InSnGaTe3 (Fmm2); GGA-PBEsol; volume: 28 Å³/atom
NbTaSr₂O₇ (Amm2, no. 38); r2SCAN meta-GGA; volume: 14 Å³/atom
BiZnFr (P-6m2, no. 187); PET-MAD-S 1.6 (machine-learned potential); volume: 40 Å³/atom
YFe2CoC (P4/mmm); GGA-PBEsol; volume: 12 Å³/atom
ZnAg₂Sr₂ (C2/m, no. 12); r2SCAN meta-GGA; volume: 27 Å³/atom
MgZrNi (P-62m); HSE06 hybrid DFT; volume: 17 Å³/atom
KHS (Cmcm); r2SCAN meta-GGA; volume: 23 Å³/atom
AlAg (Pm-3m, no. 221); PET-OMat-S (machine-learned potential); volume: 17 Å³/atom [measured: AlAg (R-3m): volume = 17.18 Å³/atom (diffraction)]
o-silicon diphosphide (Pnma, no. 62); rVV10; volume: 21 Å³/atom [measured: SiP2 (Pa-3): volume = 15.36 Å³/atom (diffraction)]
YBaSe₂H (P4/mmm, no. 123); GGA-PBEsol; volume: 26 Å³/atom
K₂SBr₅Cl (I4mm, no. 107); r2SCAN meta-GGA; volume: 30 Å³/atom
neodymium oxysulfide (Nd₂O₂S) (P-3m1, no. 164); MACE-MPA-0 (machine-learned potential); volume: 19 Å³/atom [measured: volume = 18.31 Å³/atom (diffraction)]
NbTaHf₂N₂ (P4mm, no. 99); r2SCAN meta-GGA; volume: 14 Å³/atom
NiMnPd₆S₈ (P2/m, no. 10); GGA-PBEsol; volume: 17 Å³/atom
InNiCu₂ (P4/nmm, no. 129); GGA-PBEsol; volume: 13 Å³/atom
Zn₂Ag₇Ca₃ (R-3m, no. 166); r2SCAN+D3(BJ); volume: 20 Å³/atom